Computed values

Ag4 Co2 Cu8 Ni1 Rh1 (P4mm)
functional: DFT (PBEsol)
magnetic moment per atom: 0.19 μB per atom

(110)-oriented B8 Fe1 Mn1 surface (P2/m), 5.0 Å film
functional: DFT-LDA
magnetic moment per atom: 0.05 μB per atom

(001)-oriented Fe1 Ni1 surface (P2/m), 14.4 Å film
functional: DFT (PBE)
magnetic moment per atom: 1.66 μB per atom

CdCl2-type CoCl2 (R-3m), 2D sheet, 2 layers
functional: MS2
magnetic moment per atom: 1.00 μB per atom

(110)-oriented Co1 Hf1 Ir1 Si2 surface (Cmme), 9.5 Å film
functional: DFT (PBEsol)
magnetic moment per atom: 0.04 μB per atom

Fe3 Sn1 (P63/mmc)
functional: DFT (PBEsol)
magnetic moment per atom: 1.64 μB per atom
measured: net moment 1.7 μB/atom (at 2 K, by SQUID magnetometry, on a single crystal)

L12 Fe3Ni (Pm-3m)
functional: DFT (PBE)
magnetic moment per atom: 2.04 μB per atom

Ni, slab cut parallel to the (0001) plane, about 10 Å thick
functional: vdW-DF2
magnetic moment per atom: 0.64 μB per atom

(100)-oriented Al3 Cu1 Gd1 surface (I4mm), 6.2 Å film
functional: DFT (PBEsol)
magnetic moment per atom: 1.45 μB per atom

Ge4 Mn6 Sn2 Y1 (P-6m2)
functional: DFT (PBEsol)
magnetic moment per atom: 0.92 μB per atom

rutile CrO2 (P42/mnm), (001) surface, 4.4 Å film
functional: DFT (PBE)
magnetic moment per atom: 0.44 μB per atom

(110)-oriented Co1 Ni1 Pd2 surface (Pmm2), 10.6 Å film
functional: r2SCAN meta-GGA
magnetic moment per atom: 0.88 μB per atom